Within PBE, the (001) surface of TiB in Pnma (4.5 Å film) (remark: doubtful: it includes the strain energy of another functional's geometry) is found to have a surface energy of 3.02 J/m².
As measured, SiO2 (amorphous) has an electron affinity of 0.9 eV (300 K, approximate). Within PBE+D3, the (1 1 0) facet of stishovite (SiO2) (15.0 Å slab) is found to have an electron affinity (EA) of 4.17 eV.
The (10-10) facet of Cu2InAlO4 in P-3m1 (13.3 Å slab) was studied in PBE+D3(BJ) (remark: doubtful: it includes the strain energy of another functional's geometry), where its surface energy equals 0.71 J/m².
Within PBE, the (11-20) surface of SrAlGe in P-6m2 (6.5 Å film) is found to have a work function φ of 3.55 eV.
CaCdF4 in R-3m was studied in PBE (remark: doubtful: it includes the strain energy of another functional's geometry), where its E_form equals -3.05 eV per atom.
The (11-20) surface of BaSrNF in R3m (3.8 Å film) was studied in PBE, where its calculated electronic band gap equals 0.54 eV.
The (1 0 0) facet of CrTaO4 in Pmn21 (9.1 Å slab) was studied in r2SCAN+rVV10 (remark: doubtful: it includes the strain energy of another functional's geometry), where its surface energy equals 1.66 J/m².
In experiments on ZrC (Fm-3m), the mean surface energy is 0.9 J/m². Within r²SCAN, the (0 0 1) facet of rocksalt ZrC (7.1 Å slab) (remark: doubtful: it includes the strain energy of another functional's geometry) is found to have a surface energy of 1.74 J/m².
YGa2N3 in P3m1 was studied in r²SCAN, where its lattice parameter a equals 3.347 Å and its c equals 8.361 Å.
Experimentally, FePSe3 (R3) has a volume of 22.43 Å³/atom (diffraction). FePSe3 in R-3 was studied in r2SCAN+rVV10 (remark: doubtful: it relaxed to a cell whose proportions differ from the given one's by over 8%), where its average volume per atom equals 20.0 Å^3/atom.
The (10-10) facet of L1₁-ordered PtCu (6.3 Å slab) was studied in PBE, where its surface energy equals 1.76 J/m².
Within PBEsol, a B substitutional on C (B(C)) in Mo3CP2 in R32 (1/4 substitution) is found to have a substitution energy of -0.94 eV.
Ge5SnSiC5 in Pm was studied in PBE+D3(BJ) (remark: doubtful: it includes the strain energy of another functional's geometry), where its E_form equals 0.66 eV per atom.
Within PBE, a neutral Li interstitial in Na2LiRh3O6 in C2/m (36-atom cell, from the pure elements) is found to have a ΔEf of 0.86 eV.
A two-dimensional crystal of Fe2NiSe3 in P21/m (1-layer) was studied in rev-vdW-DF2, where its work function φ equals 4.58 eV.
Within PET-OMat-S (machine-learned potential), Sr2N in R-3m is found to have an E_form of -0.58 eV per atom.